Q: What does PBEsol on HSE06 bands + spin-orbit coupling give for ScKTe₂ (space group P3̄m1, no. 164)?
A: The electron mobility at 300 K (mean over directions) is 14.44 cm²/(V s), the electron mobility at 300 K (in the basal plane) is 20.55 cm²/(V s), the electron mobility at 300 K (along c) is 2.223 cm²/(V s), the hole mobility at 300 K (mean over directions) is 95.98 cm²/(V s), the hole mobility at 300 K (in the basal plane) is 133.0 cm²/(V s) and the hole mobility at 300 K (along c) is 22.03 cm²/(V s).

Task: estimate the HSE12+SOC result for HfZrCu (space group P4/mmm) (on the lattice of HfTiCu).
Answer: density of states within about 0.2 eV of the Fermi level 0.335 states/eV per atom

Task: estimate the SevenNet-0+D3(BJ) (machine-learned potential) result for orthorhombic Sb2Se3 (space group Pnma) (-3% biaxial strain in the (010) plane).
Answer: lowest optical phonon at the zone centre (negative if imaginary) 21.02 cm⁻¹

Q: What does MACE-MPA-0 (machine-learned potential) give for Fe₂Pt₅Ni (space group I4/mmm, no. 139) (biaxially strained by -1.2% in the (001) plane) (remark: without LO-TO splitting)?
A: The highest zone-center phonon is 230 cm⁻¹.

Q: What does HSE06 give for PbRuTeO6 (space group P312)?
A: The magnetic moment is 0.22 μB per atom.

Q: What does HSE06 give for ordered Mg₀.₆Zn₀.₄S₀.₆Se₀.₄ (space group Cm, no. 8)?
A: The density is 3.322 g/cm³, the mean distance to the nearest neighbour is 2.411 Å, the lattice constant a is 13.37 Å, the lattice constant b is 4.003 Å, the lattice constant c is 9.877 Å and the β of the conventional cell is 120.0 °.

Q: What does rVV10 give for Hf₂ZrSSe₅ (space group P3m1, no. 156) (-0.5% strain applied along the [112̄0] axis)?
A: The calculated smallest direct gap is 0.855 eV.

Q: What does vdW-DF3-opt1 give for LaInF6 (space group Fm-3m) (+1% biaxial strain in the (001) plane)?
A: The energy relative to the unstrained cell is 2.560 meV/atom and the mean in-plane stress, positive in tension is 1.909 GPa.

Task: estimate the rev-vdW-DF2 result for ordered HgGe₀.₅Si₀.₅As₂ (space group I4̄, no. 82).
Answer: volume 25.9 Å³ per atom

Task: estimate the PBEsol result for Sr₆Sb₂AsBr₃ (space group C2/m, no. 12) (remark: doubtful).
Answer: electron effective mass 0.23 electron masses

Task: estimate the r2SCAN result for Al₅Ir (space group Pmmm, no. 47).
Answer: density of states within about 0.2 eV of the Fermi level 0.354 states/eV per atom, Drude plasma energy (mean over directions) 7.724 eV and resistivity times mean free path, ρλ (mean over directions) 8.604 10⁻¹⁶ Ω m²

Q: What does PBEsol give for InAg₂ (space group Pmmn, no. 59)?
A: The calculated band gap is 0.00 eV.

Task: estimate the r2SCAN result for LaBa₃C₄ (space group I4/mmm, no. 139) (remark: doubtful: a missing or small moment may come from starting with too little spin, or none).
Answer: density of states within about 0.2 eV of the Fermi level 0.962 states/eV per atom

Task: estimate the r2SCAN+rVV10 result for Hg2Zn2STe3 (space group Pm).
Answer: calculated band gap 0.00 eV

Task: estimate the MS2 result for AlInHf₂C (space group P4/mmm, no. 123).
Answer: density of states within about 0.2 eV of the Fermi level 0.575 states/eV per atom

Task: estimate the r2SCAN result for silver aluminum selenide (space group P4̄m2, no. 115).
Answer: calculated band gap 1.31 eV
When AgAlSe2 (I-42d) is measured, the band gap is 2.55 eV.